GeBr4 (I-42m) (at 4.5 GPa) was studied in HSE06+D3, where its relative change in volume ΔV/V$_{0}$ equals -30.09 %.
Within PBEsol, InTaO4 (Cmcm) (-1.6% biaxial strain in the (001) plane) is found to have a volume per atom of 14.5 Å³/atom. In the lab, unstrained InTaO4 (P2/c) shows a volume of 11.98 Å³/atom (diffraction).
Within r2SCAN-L, barium hexafluoronickelate(IV) (R$\bar{3}$m) is found to have a volume per atom of 13.4 Å³/atom.
Pb$_{2}$CoO$_{2}$Cl$_{2}$ (I4/mmm) was studied in r2SCAN+rVV10, where its magnetic moment per atom equals 0.41 Bohr magnetons per atom.
Within HSE06, MgCdY$_{6}$Zn$_{4}$ (P4/mmm) is found to have an electronic density of states near the Fermi level (within about 0.4 eV) of 0.662 states/eV per atom.
C5FeO5 (C2/c) was studied in mTASK, where its calculated bandgap energy equals 4.69 eV.
Within PBEsol, CsCl-type caesium bromide is found to have a calculated bandgap energy of 4.43 eV. In the lab, it shows a band gap of 7.3 eV.
HfAuZn$_{4}$ (P6/mmm) (-2.4% uniaxial strain along [0001], other dimensions held) was studied in PBEsol, where its electronic density of states near the Fermi level (within about 0.2 eV) equals 0.342 states/eV per atom, its E$_{strained}$ − E$_{unstrained}$ equals 7.791 meV/atom and its stress along the uniaxial loading direction (positive for tension) equals -5.657 GPa.
Within r2SCAN, Ta$_{3}$Nb$_{4}$Co$_{6}$ (R$\bar{3}$m) (-0.75% biaxial strain in the (0001) plane) is found to have an electronic density of states near the Fermi level (within about 0.4 eV) of 0.978 states/eV per atom, an E$_{strained}$ − E$_{unstrained}$ of 2.313 meV/atom and an average in-plane normal stress (+ tensile, − compressive) of -3.138 GPa.
KrF$_{3}$ (P2$_{1}$/c) was studied in MN15, where its calculated bandgap energy equals 6.64 eV.
VOBr2 (Immm) (spins ferromagnetic) was studied in r2SCAN+D3(BJ) (remark: doubtful: the gap is so narrow that the bands may be crossed or inverted), where its calculated bandgap energy equals 0.10 eV.
Within TASK, ZnSnO3 (P4/mbm) is found to have an E$_{onset}$ (α = 10 μm⁻¹) of 4.232 eV, a reflectance (589 nm) of 11.03 %, a refractive index at 589 nm of 1.995, a k at 589 nm of 0.000, a refractive index at 193 nm of 2.136 and a k at 193 nm of 0.533.
Hf2NbSb (P4/mmm) was studied in PBEsol, where its electronic density of states near the Fermi level (within about 0.2 eV) equals 0.623 states/eV per atom and its mean magnitude of the group velocity on the Fermi surface equals 4.273 10⁵ m/s.
Within LDA, C$_{6}$Br$_{3}$F$_{3}$ (C2/c) is found to have a calculated bandgap energy of 2.63 eV.
Within PBEsol, NiIr5 (Cmmm) (-1% biaxial strain in the (001) plane) is found to have an electronic density of states near the Fermi level (within about 0.2 eV) of 1.267 states/eV per atom, an E$_{strained}$ − E$_{unstrained}$ of 5.091 meV/atom and an average in-plane normal stress (+ tensile, − compressive) of -5.824 GPa.
TiCo$_{5}$Pt$_{4}$ (P4/mmm) was studied in PBEsol, where its calculated bandgap energy equals 0.00 eV.
Within r2SCAN+SOC, YPd$_{5}$Al$_{4}$ (P4/mmm) (-0.75% uniaxial strain along [100]) (remark: doubtful) is found to have an electronic density of states near the Fermi level (within about 0.2 eV) of 0.373 states/eV per atom.
Sr$_{2}$MgGa$_{2}$As$_{4}$ (C2/m) was studied in MACE-MPA-0 (machine-learned potential), where its wavenumber of the lowest-lying optical phonon at the Brillouin zone centre (negative if imaginary) equals 34.37 1/cm.
Cd2SnGeP4 (P1) was studied in PET-OMat-S+D3(BJ) (machine-learned potential), where its compression modulus equals 64 GPa.
FeNiGa2 (P4/mmm) was studied in PBEsol, where its electronic density of states near the Fermi level (within about 0.2 eV) equals 0.518 states/eV per atom and its mean magnitude of the group velocity on the Fermi surface equals 3.334 10⁵ m/s.
TlZnSbBr6 (P312) was studied in vdW-DF3-opt2, where its formation energy per atom equals -0.95 eV atom⁻¹.
Within LDA, zinc-blende SiSn (remark: doubtful) is found to have an electron effective mass m* of 0.13 m_0.
Sc$_{2}$CI$_{2}$ (R$\bar{3}$m) (started as R-3m) was studied in LDA, where its volume per atom equals 21.8 Å³/atom.
Within HLE16, C$_{6}$N$_{6}$O$_{3}$ (P2$_{1}$) (at 4 GPa) is found to have a calculated minimum vertical band gap of 2.924 eV.
MgHgGe$_{2}$P$_{4}$ (I$\bar{4}$) was studied in SevenNet-0+D3(BJ) (machine-learned potential), where its volume per atom equals 22.0 Å³/atom.
Within rev-vdW-DF2, HfZr$_{2}$PtSe$_{8}$ (P1) is found to have a calculated bandgap energy of 0.29 eV.
C8H8BrNSe2 (P21) was studied in HSE06+D3(BJ), where its calculated bandgap energy equals 2.11 eV.
Within PBEsol, Nb$_{2}$Fe$_{3}$Al (P4/mmm) is found to have a volume per atom of 13.1 Å³/atom.
Within PET-OMat-S (machine-learned potential), SrPb$_{5}$Te$_{6}$ (C2/m) (remark: without LO-TO splitting) is found to have a maximum zone-center phonon frequency (no LO-TO splitting) of 115 1/cm.
Within LDA (VWN), Co$_{3}$Ga (Fm$\bar{3}$m) is found to have an electronic density of states near the Fermi level (within about 0.2 eV) of 1.374 states/eV per atom, a mean magnitude of the group velocity on the Fermi surface of 1.966 10⁵ m/s, a spin polarisation of the electronic states near the Fermi level of -66.13 % and a max. atomic spin moment m$_{s}$ of 1.652 Bohr magnetons.
trimanganese silicide (Pm$\bar{3}$n) was studied in r2SCAN (remark: doubtful: the run may have ended in a false, metastable or unconverged electronic or spin state), where its electronic density of states near the Fermi level (within about 0.2 eV) equals 0.724 states/eV per atom, its spin polarisation of the electronic states near the Fermi level equals 46.39 % and its max. atomic spin moment m$_{s}$ equals 1.784 Bohr magnetons. As measured, Mn3Si (Heusler type, Fm-3m) has an ordered moment of 2 μB (for Mn, Mn I site, approximate).
Within HSE06, LiAg$_{3}$ (Pm$\bar{3}$m) is found to have a mean magnitude of the group velocity on the Fermi surface of 11.21 10⁵ m/s.